Computed values

B2 nickel monoaluminide, -1% [110] uniaxial strain by PET-MAD-S 1.6 (machine-learned potential) -> energy relative to the unstrained cell 0.694 meV/atom, uniaxial stress, positive in tension -1.870 GPa
HfFe₅S₆ [P3̄1m] by AM05+SOC (remark: not the ground state) -> density of states within about 0.4 eV of the Fermi level 0.998 states/eV per atom, largest spin moment on one atom 2.751 μB, largest orbital moment on one atom, in size 0.080 μB
In₂Ga₂AlSb₅ [R3m] by DFT (r2SCAN) (remark: doubtful: two programs disagree under PBEsol) -> lattice thermal conductivity along the c axis at 300 K 9.586 W/(m K)
zinc blende aluminum arsenide by sX-LDA -> calculated smallest direct gap 2.472 eV; vs experiment: smallest direct gap = 3.0 eV (300 K)
Mg₃TiRh₄ [P4/mmm] by hybrid DFT (HSE06) -> density of states within about 0.2 eV of the Fermi level 0.290 states/eV per atom
MoTa2W3 [P2/m] by DFT-PBEsol -> volume 16.2 Å³ per atom
MoNi₂Al [P4/mmm], +1.5% shear, axes [110] and [001] by DFT-PBEsol -> lowest optical phonon at the zone centre (negative if imaginary) 164.2 cm⁻¹
cubic zinc sulfide, (111) biaxial strain, ε = -3% by GLLB-SC -> calculated band gap 3.66 eV; vs experiment: unstrained ZnS (β, F-43m): band gap = 3.6 eV (0 K)
ScHf₄Ti [Amm2] by DFT (r2SCAN) -> lowest optical phonon at the zone centre (negative if imaginary) 93.66 cm⁻¹
Zr₂Nb₄C₃ [P3̄m1] by BLYP -> density of states within about 0.2 eV of the Fermi level 0.820 states/eV per atom
Pb₂FeNbO₆ [P4/mmm] by mBEEF -> magnetic moment 0.49 μB per atom
CsLuScF₇ [Amm2] by hybrid DFT (HSE06) -> calculated smallest direct gap 8.316 eV
Ti₈ZnCd [Cmmm] by LDA (VWN) -> density of states within about 0.4 eV of the Fermi level 1.289 states/eV per atom
Ta4Ge3Sn [Pm] by hybrid DFT (HSE06) (remark: without LO-TO splitting) -> highest zone-center phonon 238 cm⁻¹
Al₃VO₄Cl₄ [Fmm2] by HSE06+D3(BJ) -> calculated band gap 3.31 eV
Mo₂InC [P6̄m2] by DFT (r2SCAN) -> calculated band gap 0.00 eV
Cs₂PbClBr₅ [I4mm] by DFT-PBEsol (remark: without LO-TO splitting) -> highest zone-center phonon 232 cm⁻¹
CsHO [Cmc2₁] by GW (G0W0 from HSE06) -> calculated band gap 6.59 eV
potassium aluminate (KAlO₂) [Pna2₁] by DFT (LDA) -> formation energy -2.84 eV per atom; vs experiment: KAlO2 (Pbca): formation enthalpy = -1141 kJ/mol (298 K)
KNaLi₂Be₄Sb₂P₂ [Cm] by DFT-PBEsol -> bulk modulus 44 GPa
Mg₄Se₃S [Pm3̄m] by PBEsol+D3(BJ) (remark: doubtful: it includes the strain energy of another functional's geometry) -> energy of mixing from MgS and MgSe in the Fm-3m structure 15.87 meV/atom
Zn3MoN4 [Pmn21] by DFT (r2SCAN) -> volume 12.1 Å³ per atom; vs experiment: volume = 12.33 Å³/atom (295 K, diffraction)
Sn₂OH₂ [C2/m] by r2SCAN+rVV10 -> mean distance from the H site to its 2 nearest neighbours 2.010 Å
SrPbHf₂O₆ [Imm2] by PET-OMAD-S (machine-learned potential) (remark: without LO-TO splitting) -> highest zone-center phonon 790 cm⁻¹